Computed values

formula & space group & system & measured & theory & remark & result \\
\hline
NbV$_{2}$C$_{2}$ (niobium vanadium carbide) & R-3m & - & - & vdW-DF2 & - & density of states within about 0.2 eV of the Fermi level 0.526 states/eV per atom \\
MgCd$_{2}$HgTe$_{4}$ (magnesium cadmium mercury telluride) & I-42m & - & - & HSE06 & - & calculated widest gap near the Fermi level 1.532 eV; calculated gap between filled and empty levels 1.532 eV \\
sillimanite (Al2SiO5) & Pnma & Mn substituting for Al (6-fold site), 1 in 8 & - & PBEsol & - & calculated gap between filled and empty levels 0.629 eV \\
intermetallic RuRh$_{2}$Ga$_{3}$ & P4/mmm & - & - & HISS & - & calculated band gap 0.00 eV \\
zircon-type ScVO4 & I41/amd & (110) surface, 9.6 Å film & bulk ScVO4 (I41/amd): optical gap = 3.49 eV (77 K, lowest band of the luminescence excitation spectrum) & HISS & - & calculated smallest direct gap 4.828 eV \\
InGa$_{5}$AlAs$_{7}$ (indium gallium aluminum arsenide) & R3m & neutral arsenic monovacancy (V$_\text{As}$) (site 5 of 7), supercell size: 42 atoms & - & TM & doubtful & net spin moment of the cell 0.110 μB; largest spin moment on one atom 0.016 μB \\
In5AlN5As & P3m1 & Zn substituting for Al, 1 in 4 & - & r2SCAN & doubtful & substitution energy 1.86 eV \\
Mn5Si3-type Zr$_{5}$Si$_{3}$ & - & - & - & HSE06 & - & density of states within about 0.4 eV of the Fermi level 0.372 states/eV per atom \\
intermetallic Pd$_{2}$Cu$_{13}$ & P-1 & silver-for-palladium substitution (Ag$_\text{Pd}$), 1 out of 4 & - & BEEF-vdW & doubtful: it includes the strain energy of another functional's geometry & substitution energy 0.73 eV \\
intermetallic BaAgZn$_{2}$ & R-3m & neutral nitrogen interstitial (N$_\text{i}$), supercell size: 32 atoms & - & r2SCAN & - & density of states within about 0.4 eV of the Fermi level 0.525 states/eV per atom \\
rutile MgF2 & P42/mnm & (110) surface, 9.8 Å film & - & HSE06 & - & mean distance to the nearest neighbour 1.949 Å; distance between the film's outermost nuclei 9.112 Å; shortest distance between two atoms 1.896 Å \\
Ag8Si3GeS12 & P1 & - & - & PBEsol & - & calculated band gap 1.14 eV \\
BeHg$_{3}$S$_{4}$ (beryllium mercury sulfide) & I-42m & - & - & N12 & doubtful: it includes the strain energy of another functional's geometry & formation energy -0.27 eV per atom \\
AuInSb (gold indium antimonide) & P3m1 & (11-20) surface plane, film thickness 12.2 Å & - & PET-OMAD-S (machine-learned potential) & - & surface energy 0.55 J/m² \\
LiTlCl$_{4}$ (lithium thallium chloride) & C2/m & nanosheet, number of layers: 1 & - & r2SCAN+D3(BJ) & - & electron effective mass 0.63 electron masses \\
MgSiPAs & Cc & - & - & HSE06 & - & formation energy -0.45 eV per atom \\
Co (cobalt) & R-3m & - & Co (Fm-3m): volume = 11.13 Å³/atom (291 K, diffraction) & r2SCAN & - & volume 11.1 Å³ per atom \\
Mn$_{2}$SCl$_{2}$ & C2/m & neutral sulfur-on-chlorine antisite defect (S$_\text{Cl}$), 30 atoms per supercell, pure elements as reference & - & HSE06 & doubtful: it includes the strain energy of another functional's geometry & formation energy 2.29 eV \\
intermetallic Y$_{2}$Ir$_{3}$Ga & P6$_{3}$/mmc & (10-10) surface plane, film thickness 4.7 Å & - & HSE06 & doubtful: it includes the strain energy of another functional's geometry & surface energy 1.91 J/m² \\
intermetallic Fe$_{5}$Co$_{2}$Rh & I4/mmm & - & - & r2SCAN & - & orbital moment of the most magnetic element 0.055 μB; energy of mixing from Fe5Rh3 and Fe5Co3 in the Im-3m structure 18.62 meV/atom; Poisson's ratio (Hill average) 0.270; longitudinal speed of sound in a polycrystal 6.398 km/s; transverse speed of sound in a polycrystal 3.591 km/s; elastic Debye temperature 519.4 K \\
SnGe$_{3}$ (tin germanide) & Pmm2 & (110) surface plane, 10.6 Å thick hydrogen-passivated film & - & HSE06 & - & calculated smallest direct gap 1.485 eV \\
Nb2Mo3 & P4/mmm & (110) surface, 6.7 Å film & - & r2SCAN+SOC & - & work function 4.63 eV \\
Sc$_{2}$In$_{2}$GaN$_{5}$ (scandium indium gallium nitride) & Immm & cadmium-for-scandium substitution (Cd$_\text{Sc}$), 1 out of 6 & - & r2SCAN & - & net spin moment of the cell 0.957 μB; largest spin moment on one atom 0.139 μB \\
VIrGa & P-62m & (10-10) surface, 6.2 Å film & - & PBEsol+DMFT & doubtful: the result may owe much to the strain of another method's geometry & largest lasting moment of a d shell in the paramagnet 1.698 μB; largest instantaneous moment of a d shell 2.478 μB; mass enhancement of the quasiparticles 2.382 \\
Cd$_{3}$AsI$_{3}$ & Pm & aluminum-for-cadmium substitution (Al$_\text{Cd}$) (site 3 of 3), 1 out of 12 & - & r2SCAN & - & substitution energy 0.92 eV \\
ZrSn$_{2}$Se$_{6}$ (zirconium tin selenide) & P-3m1 & phosphorus-for-selenium substitution (P$_\text{Se}$) (site 3 of 3), 1 out of 24 & - & HSE06+D3(BJ) & doubtful: it includes the strain energy of another functional's geometry & substitution energy 2.26 eV \\
Ti5In2Bi & I4/mmm & Cd substituting for In, 1 in 8 & - & HSE06 & - & density of states within about 0.4 eV of the Fermi level 0.621 states/eV per atom \\
intermetallic Sr$_{3}$Mg$_{2}$ & P4/mbm & zirconium-for-strontium substitution (Zr$_\text{Sr}$) (4-fold site), 1 out of 18 & - & HSE06 & doubtful & substitution energy 2.34 eV \\
intermetallic BaSrAl$_{2}$ & Cmcm & - & - & HSE06 & doubtful: it includes the strain energy of another functional's geometry & formation energy -0.25 eV per atom \\
Y5Ir3 & P63/mcm & Au substituting for Ir, 1 in 12 & - & r2SCAN & - & density of states within about 0.4 eV of the Fermi level 0.707 states/eV per atom \\
Zr2AgAl2 & P4/mbm & (100) surface, 16.6 Å film & - & rev-vdW-DF2 & doubtful: it includes the strain energy of another functional's geometry & surface energy 1.96 J/m² \\
SrMn$_{2}$F$_{6}$ (strontium manganese fluoride) & P-31m & (10-11) surface plane, film thickness 14.0 Å & - & r2SCAN & doubtful: the result may have an error that comes from the set-up or the analysis & largest spin moment on one atom 4.430 μB \\